DFT results

Ti$_{5}$Ge$_{3}$ [P6$_{3}$/mcm, #193] was studied in OFR2, where its lattice parameter a equals 7.510 Å and its unit-cell parameter c equals 5.165 Å. In experiments on Ti5Ge3 (P63/mcm), a = 7.537, c = 5.223 Å (diffraction).
Within revTPSS, Re$_{3}$B [Cmcm, #63] is found to have a lattice parameter a of 2.881 Å, a b lattice parameter of 9.310 Å and a unit-cell parameter c of 7.260 Å. In experiments on it, a = 2.89, b = 9.313, c = 7.258 Å (diffraction, on the paper's own axes).
CsCl-type iron monoaluminide was studied in DFT (r2SCAN), where its mean atomic volume equals 12.7 Å³ per atom. When it is measured, the volume is 12.32 Å³/atom (diffraction).
rock-salt rubidium hydride [Fm-3m, #225] was studied in MS2, where its mean atomic volume equals 26.6 Å³ per atom. When RbH (Fm-3m) is measured, the volume is 27.35 Å³/atom (298 K, diffraction).
TiAu$_{2}$ [I4/mmm, #139] was studied in optB88-vdW (remark: in its own antiferromagnetic order), where its total magnetic moment per atom equals 0.00 μB per atom.
Within vdW-DF3-opt2, Mn5Si3-type Zr$_{5}$Si$_{3}$ is found to have a ΔE$_{f}$ of -0.84 eV per atom. Experiment gives Zr5Si3 (P63/mcm) a formation enthalpy of -147 kcal/mol (298 K).
grossular garnet Ca$_{3}$Al$_{2}$Si$_{3}$O$_{12}$ was studied in PBE0, where its G (polycrystalline average) equals 107 GPa, its E$_{iso}$ equals 265 GPa, its isotropic Poisson's ratio equals 0.237, its elastic stiffness c11 equals 319 GPa, its elastic stiffness c12 equals 92.6 GPa and its elastic stiffness c13 equals 92.6 GPa. In experiments on it, the shear modulus is 104 GPa (garnet, 298 K), the Poisson's ratio is 0.237 (grossular garnet, 300 K, isotropic average from elastic moduli), the C11 is 318.9 GPa (grossular garnet, single crystal, 300 K) and the C12 is 91 GPa (295 K, Brillouin scattering).
Within RPBE, double perovskite Ca$_{2}$AlTaO$_{6}$ is found to have a total (electronic + ionic) dielectric constant of 27.1. Experimentally, Ca(Al0.5Ta0.5)O3 (alloy, perovskite, P21/c) has a static permittivity of 20 (ceramic, microwave frequency).
pyrochlore Y2Ti2O7 [Fd-3m] (on the r2SCAN structure) was studied in r2SCAN0, where its calculated smallest valence-to-conduction band separation at the same k-point equals 5.59 eV.
Within HSE06, corrected for spin-orbit coupling, double perovskite Ba$_{2}$EuSbO$_{6}$ is found to have a calculated electronic band gap of 3.66 eV.
Within vdW-DF2, alpha-CoI2 [P-3m1] is found to have a lattice parameter a of 4.196 Å and a unit-cell parameter c of 6.765 Å. In experiments on it, a = 3.96, c = 6.65 Å (CdI2 type).
Ni3Ti-type ZrPd$_{3}$ was studied in BEEF-vdW, where its ΔE$_{f}$ equals -0.79 eV per atom. Experiment gives ZrPd3 (P63/mmc) a formation enthalpy of -0.8747 eV/atom (powder, direct synthesis calorimetry).
chalcopyrite copper indium telluride was studied in r2SCAN+rVV10, where its elastic stiffness c33 equals 69.4 GPa, its elastic stiffness c44 equals 29.9 GPa and its elastic stiffness c66 equals 30.3 GPa.
Na$_{2}$CdSnS$_{4}$ [C2, #5] was studied in revPBE, where its ΔE$_{f}$ equals -0.79 eV per atom.
calcite-type cobalt(II) carbonate was studied in DFT (PBE), where its G (polycrystalline average) equals 50.3 GPa, its E$_{iso}$ equals 132 GPa, its isotropic Poisson's ratio equals 0.310, its elastic stiffness c11 equals 222 GPa, its elastic stiffness c12 equals 106 GPa and its elastic stiffness c13 equals 70.2 GPa.
layered lithium cobaltate was studied in r2SCAN+D4 (remark: without LO-TO splitting), where its maximum zone-center phonon frequency (no LO-TO splitting) equals 613 cm^-1. In the lab, LiCoO2 (R-3m) shows a highest zone-centre phonon of 595 cm⁻¹ (rhombohedral layered, Raman spectroscopy).
SrO$_{2}$ (strontium peroxide) [I4/mmm, #139] was studied in vdW-DF3-opt2, where its ΔE$_{f}$ equals -2.13 eV per atom. Experiment gives SrO2 (I4/mmm) a formation enthalpy of -633.5 kJ/mol (tetragonal, 298 K).
CsCl-type IrAl was studied in BEEF-vdW, where its lattice parameter a equals 3.019 Å. Measurements on it find a = 2.983 Å (powder).
Within revPBE+D3, BeAlSiO$_{4}$(OH) [P2$_{1}$/c, #14] is found to have a lattice parameter a of 4.647 Å, a b lattice parameter of 14.318 Å, a unit-cell parameter c of 4.795 Å and a unit cell parameter beta of 100.21 °. As measured, it has c = 4.633 Å (euclase, monoclinic, single crystal, 300 K, P21/a setting, single-crystal XRD, on the paper's own axes).
BN [F-43m] was studied in r2SCAN+rVV10, where its mean atomic volume equals 5.9 Å³ per atom. As measured, it has a volume of 5.91 Å³/atom (diffraction).
CaTa4O11 [P6322] was studied in DFT (PBE), where its unit-cell parameter c equals 12.367 Å. Experimentally, it has a = 6.23, c = 12.22 Å (calciotantite).
K$_{2}$WO$_{4}$ (potassium wolframate) [C2/m, #12] was studied in HSE06+D3, where its calculated smallest valence-to-conduction band separation at the same k-point equals 6.52 eV.
Within PET-OMATPES (a learned potential that was trained on r2SCAN), at its own relaxed structure and not DFT's, spinel ZnFe2O4 [Fd-3m] is found to have a mean atomic volume of 10.7 Å³ per atom. Experiment gives it a volume of 10.74 Å³/atom (diffraction).
AuI (gold monoiodide) [P4$_{2}$/ncm, #138] was studied in HSE06, corrected for spin-orbit coupling, where its ΔE$_{f}$ equals -0.10 eV per atom. In the lab, AuI (P42/ncm) shows a formation enthalpy of 0 eV/atom (298 K).